GeS2 in Fdd2, (010) surface, 15.0 Å film by HSE06 hybrid DFT -> calculated band gap 2.73 eV; vs experiment: bulk GeS2 (phase not stated): band gap = 3.4 eV
HgBeS$_2$ in Pmn2$_1$, orthorhombic, (100) surface, 7.4 Å thin film by HSE06 hybrid DFT -> calculated band gap 2.98 eV
BiRb$_3$, (110)-oriented film, ~10 Å thick, outermost Rb replaced by K by r2SCAN meta-GGA (remark: doubtful: the gap is so narrow that the bands may be crossed or inverted) -> calculated band gap 0.12 eV
Al$_4$AgCuNi$_6$ in I4/mmm, tetragonal by r2SCAN meta-GGA -> calculated band gap 0.00 eV
AgRb$_2$PS$_4$ in P$\bar{1}$, triclinic, (001) surface, 10.1 Å thin film by DFT (PBEsol) -> calculated band gap 2.25 eV; vs experiment: bulk AgRb2PS4 (P-1): band gap = 2.6 eV (298 K, diffuse reflectance)
AgSrTeF in P4/nmm, tetragonal by RS-DDH -> calculated band gap 2.29 eV
CaSn2Te3 in P-3m1, (11-20) surface, 4.5 Å film by DFT (PBEsol) -> calculated band gap 1.77 eV
AlCuAg$_2$Sc$_4$ in R$\bar{3}$m, rhombohedral, (11$\bar{2}$0) surface, 4.7 Å thin film by DFT (PBEsol) -> calculated band gap 0.00 eV